PET-OMat-S (machine-learned potential) gives Al6NP5 (space group #157) a Voigt–Reuss–Hill shear modulus of 50.17 GPa, a Young's modulus E in the Hill approximation of 127.4 GPa, a frequency of the highest optical mode at Γ in the computed cell of 576.4 cm^-1, a ΔH_mix relative to AlN (P63mc) and AlP (P63mc) of 79.20 meV per atom, a Poisson's ratio (Voigt–Reuss–Hill average) of 0.270 and an empirically predicted hardness HV of 7.575 GPa.

DFT-PBEsol predicts that ordered Sc0.5In0.5N (space group #160) has a Voigt–Reuss–Hill shear modulus of 45.89 GPa, a Young's modulus E in the Hill approximation of 124.3 GPa, an elastic modulus C11 of 229.9 GPa, an elastic modulus C12 of 113.7 GPa and an elastic modulus C13 of 90.42 GPa.

DFT-PBE gives rock salt PbTe a Voigt–Reuss–Hill shear modulus of 24.18 GPa, a Young's modulus E in the Hill approximation of 60.32 GPa, an elastic modulus C11 of 106.4 GPa, an elastic modulus C12 of 6.46 GPa, an elastic modulus C44 of 14.17 GPa and a Poisson's ratio (Voigt–Reuss–Hill average) of 0.247. Experiment gives PbTe (Fm-3m) a shear modulus of 22.6 GPa, a Young's modulus of 56.9 GPa, a C11 of 108 GPa (NaCl structure, single crystal, 298 K, ultrasonic), a C12 of 7.64 GPa (altaite, 298 K), a C44 of 13.44 GPa (303.2 K, measured by Houston et al.) and a Poisson's ratio of 0.28 (300 K, from measured sound speeds, ultrasonic pulse-echo).

PET-OMAD-S (machine-learned potential) gives TlYS2 (space group R-3m) a Voigt–Reuss–Hill shear modulus of 27.67 GPa, a Young's modulus E in the Hill approximation of 70.09 GPa, an elastic modulus C11 of 88.49 GPa, an elastic modulus C12 of 26.64 GPa, an elastic modulus C13 of 32.94 GPa and an elastic modulus C33 of 88.64 GPa.